Simulation summary

Crystal  Symmetry  System  measured  Theory  Remark  Calculated VBM–CBM gap [eV]
quartz-type germanium oxide  -  -  band gap 6.6 eV (hexagonal, quartz type)  DFT-HSE06  -  5.3
zirconium oxide (ZrO2)  P42/nmc, #137  -  band gap 5.8 eV (tetragonal)  GW (G0W0 from PBE)  -  5.5
HfLa2BaO6  P4/mmm, #123  -  -  DFT-r2SCAN  -  0.0
Mo3WS3Te5  Pm, #6  -  -  DFT (LDA)  -  0.7
Ge5Si3  P3m1, #156  ε_biax = +1.2% in the (0001) plane  -  DFT-PBEsol  doubtful: the gap is so narrow that the bands may be crossed or inverted  0.1
Si2GeO6  C2, #5  -  -  DFT-r2SCAN  -  5.2
zinc-blende indium(III) phosphide  F-43m, #216  ε_biax = +2% in the (001) plane  unstrained InP (F-43m): band gap 1.35 eV (300 K)  PBE0@PBE  -  1.8
Al4SbAs3  P-43m  +0.75% biaxial strain in the (001) plane  -  LDA+SOC  -  0.5
sulphur (S)  Cmmm, #65  -  S (native sulfur, Fddd): band gap 2.6 eV (approximate)  BLYP  -  0.0
Ta4ZrC5  R-3m, #166  external pressure of 10 GPa  -  DFT-PBEsol  -  0.0
zinc-blende cadmium(II) sulfide  -  -  band gap 2.4 eV (sphalerite)  DFT-HSE06  -  1.9
wurtzite gallium(III) phosphide  -  uniaxial strain ∥ [11-20]: +0.8%  GaP (wurtzite, P63mc): band gap 2.13 eV (nanostructure, 4 K)  PBE0@PBE  -  2.7
Ag7InO4  R-3m, #166  -  -  DFT-r2SCAN  -  0.6
SnHfSe2Te2  -  free-standing 2D crystal, +4.8% in-plane biaxial strain  -  DFT-PBE  -  0.0
dimercury dichloride (HgCl)  I41/amd, #141  -  HgCl (I4/mmm): band gap 3.5 eV  DFT-PBEsol  -  0.0
rutile stannic oxide  P42/mnm, #136  biaxially strained by +1.5% in the (110) plane, cell otherwise fixed  SnO2 (P42/mnm): band gap 3.6 eV (n-type)  DFT-PBEsol  -  0.5